DFT results

ordered Mg0.5Zn0.5SnO3 in R3, rhombohedral by PBE => lattice parameter a 5.338 Å, c lattice constant 14.29 Å, mass density 5.979 g/cm³, nearest-neighbor distance averaged over all atoms 2.056 Å
cubic CaVO3 in Pm-3m, at 12 GPa by PBE => lattice parameter a 3.733 Å, mass density 4.438 g/cm³, nearest-neighbor distance averaged over all atoms 2.021 Å, shortest center-to-vertex distance in the V coordination polyhedron 1.867 Å, first-shell V bond distance (max.) 1.867 Å, relative volume change -5.492 % [expt.: CaVO3 (cubic perovskite, Pm-3m) at ambient pressure: a = 3.76 Å; CaVO3 (perovskite type, Pnma) at ambient pressure: density = 4.291 g/cm³ (X-ray cell volume)]
NiTiSi2 in P4/mmm, tetragonal, under biaxial strain of +1.5% in the (110) plane by PBEsol => lattice parameter a 3.780 Å, c lattice constant 3.549 Å, mass density 5.331 g/cm³, nearest-neighbor distance averaged over all atoms 2.592 Å, shortest center-to-vertex distance in the Si coordination polyhedron 2.592 Å, first-shell Si bond distance (max.) 2.706 Å
ScBi2AlO6 in R3, +2% biaxial strain in the (0001) plane by PBE => lattice parameter a 5.717 Å, mass density 7.375 g/cm³, nearest-neighbor distance averaged over all atoms 2.046 Å, shortest center-to-vertex distance in the O coordination polyhedron 1.934 Å, first-shell O bond distance (max.) 2.060 Å
GeSi13 in R3m, rhombohedral, under biaxial strain of +3.6% in the (0001) plane by PBEsol => lattice parameter a 3.991 Å, c lattice constant 65.04 Å, mass density 2.431 g/cm³, nearest-neighbor distance averaged over all atoms 2.363 Å, shortest center-to-vertex distance in the Ge coordination polyhedron 2.407 Å, first-shell Ge bond distance (max.) 2.431 Å
NbSnS2Se2 in P3m1, +1.6% biaxial strain in the (0001) plane by rev-vdW-DF2 => lattice parameter a 3.655 Å, c lattice constant 12.06 Å, mass density 5.162 g/cm³, nearest-neighbor distance averaged over all atoms 2.597 Å, shortest center-to-vertex distance in the S coordination polyhedron 2.527 Å, first-shell S bond distance (max.) 2.594 Å
Ti3PtSi4 in Pm by PBEsol => lattice parameter a 4.925 Å, lattice parameter b 3.716 Å, c lattice constant 6.331 Å, mass density 6.466 g/cm³, nearest-neighbor distance averaged over all atoms 2.463 Å, conventional unit cell angle β 91.64 °
V6PtSi in Pm-3 by PBE => lattice parameter a 4.760 Å, mass density 8.145 g/cm³, nearest-neighbor distance averaged over all atoms 2.411 Å, shortest center-to-vertex distance in the Si coordination polyhedron 2.649 Å, first-shell Si bond distance (max.) 2.649 Å
AgIn5Te8 in C2, at 1 GPa by PBEsol => lattice parameter a 8.683 Å, lattice parameter b 12.24 Å, c lattice constant 8.702 Å, mass density 6.113 g/cm³, nearest-neighbor distance averaged over all atoms 2.765 Å, shortest center-to-vertex distance in the In coordination polyhedron 2.755 Å
rocksalt InP by PBEsol => lattice parameter a 5.452 Å, mass density 5.975 g/cm³, nearest-neighbor distance averaged over all atoms 2.726 Å [expt.: InP (F-43m): density = 4.787 g/cm³ (300 K)]
PdBrCl in Cc, monoclinic, uniaxial strain ∥ [100]: -1% by rev-vdW-DF2 => lattice parameter a 12.24 Å, lattice parameter b 3.865 Å, c lattice constant 6.475 Å, mass density 4.914 g/cm³, nearest-neighbor distance averaged over all atoms 2.372 Å, shortest center-to-vertex distance in the Pd coordination polyhedron 2.339 Å
ordered PtGe0.125Si0.875 in Pm, monoclinic, under biaxial strain of +1.5% in the (100) plane by PBEsol => lattice parameter a 5.525 Å, lattice parameter b 7.347 Å, c lattice constant 6.023 Å, mass density 12.43 g/cm³, nearest-neighbor distance averaged over all atoms 2.425 Å, shortest center-to-vertex distance in the Pt coordination polyhedron 2.405 Å
VTaSe5 in I4mm, tetragonal, at p = 1 GPa by PBEsol => lattice parameter a 6.573 Å, c lattice constant 11.49 Å, mass density 4.194 g/cm³, nearest-neighbor distance averaged over all atoms 2.319 Å, shortest center-to-vertex distance in the Ta coordination polyhedron 2.345 Å, first-shell Ta bond distance (max.) 2.444 Å
Al2AsSb in R3m, +1% uniaxial strain along [11-20] by r2SCAN => lattice parameter a 4.193 Å, c lattice constant 20.56 Å, mass density 3.963 g/cm³, nearest-neighbor distance averaged over all atoms 2.519 Å, shortest center-to-vertex distance in the Al coordination polyhedron 2.465 Å, first-shell Al bond distance (max.) 2.668 Å
reidite (ZrSiO4) in I41/a by PBEsol => lattice parameter a 4.739 Å, c lattice constant 10.46 Å, mass density 5.181 g/cm³, nearest-neighbor distance averaged over all atoms 1.740 Å, shortest center-to-vertex distance in the O coordination polyhedron 1.660 Å, first-shell O bond distance (max.) 1.660 Å [expt.: a = 4.712 Å (scheelite), density = 5.19 g/cm³ (scheelite type)]
Zr2LaNaO6 in Pmm2, orthorhombic, at p = 3 GPa by PBE => lattice parameter a 4.085 Å, lattice parameter b 8.285 Å, c lattice constant 4.150 Å, mass density 5.206 g/cm³, nearest-neighbor distance averaged over all atoms 2.135 Å, shortest center-to-vertex distance in the La coordination polyhedron 2.488 Å
Ta6AlSiC4 in P-6m2 by r2SCAN => lattice parameter a 3.109 Å, c lattice constant 18.64 Å, mass density 12.65 g/cm³, nearest-neighbor distance averaged over all atoms 2.288 Å
ordered Ta0.5Nb0.5N in P3m1, trigonal by PBE => lattice parameter a 3.167 Å, c lattice constant 6.058 Å, mass density 9.530 g/cm³, nearest-neighbor distance averaged over all atoms 1.981 Å
ordered Hf0.25Ti0.75Si in Pm, monoclinic, uniaxial strain ∥ [010]: +2% by PBE => lattice parameter a 5.067 Å, lattice parameter b 3.754 Å, c lattice constant 6.583 Å, mass density 5.761 g/cm³, nearest-neighbor distance averaged over all atoms 2.528 Å, shortest center-to-vertex distance in the Si coordination polyhedron 2.433 Å
ZnCoOTe in R3m, rhombohedral by PBE => lattice parameter a 3.497 Å, c lattice constant 19.16 Å, mass density 6.577 g/cm³, nearest-neighbor distance averaged over all atoms 2.095 Å, shortest center-to-vertex distance in the O coordination polyhedron 1.966 Å, first-shell O bond distance (max.) 2.033 Å
ZrHfN in Cmmm, orthorhombic, under biaxial strain of -2.4% in the (100) plane by PBEsol => lattice parameter a 7.572 Å, lattice parameter b 7.430 Å, c lattice constant 3.169 Å, mass density 10.57 g/cm³, nearest-neighbor distance averaged over all atoms 2.203 Å, shortest center-to-vertex distance in the N coordination polyhedron 2.194 Å
LaRbOSe in Pmm2, orthorhombic by PBEsol => lattice parameter a 4.048 Å, lattice parameter b 5.497 Å, c lattice constant 5.603 Å, mass density 4.253 g/cm³, nearest-neighbor distance averaged over all atoms 2.583 Å
theta-TaN, under biaxial strain of -2% in the (0001) plane by PBEsol => lattice parameter a 2.865 Å, c lattice constant 2.894 Å, mass density 15.74 g/cm³, nearest-neighbor distance averaged over all atoms 2.198 Å, shortest center-to-vertex distance in the N coordination polyhedron 2.198 Å, first-shell N bond distance (max.) 2.198 Å [expt.: unstrained TaN (P-6m2): a = 2.94, c = 2.89 Å (single crystal, single-crystal XRD); unstrained TaN (hexagonal): density = 14.36 g/cm³ (X-ray density)]
ordered Hf0.5Zr0.25Ti0.25O2 in C222, orthorhombic by r2SCAN => lattice parameter a 5.566 Å, lattice parameter b 10.34 Å, c lattice constant 5.575 Å, mass density 6.460 g/cm³, nearest-neighbor distance averaged over all atoms 2.005 Å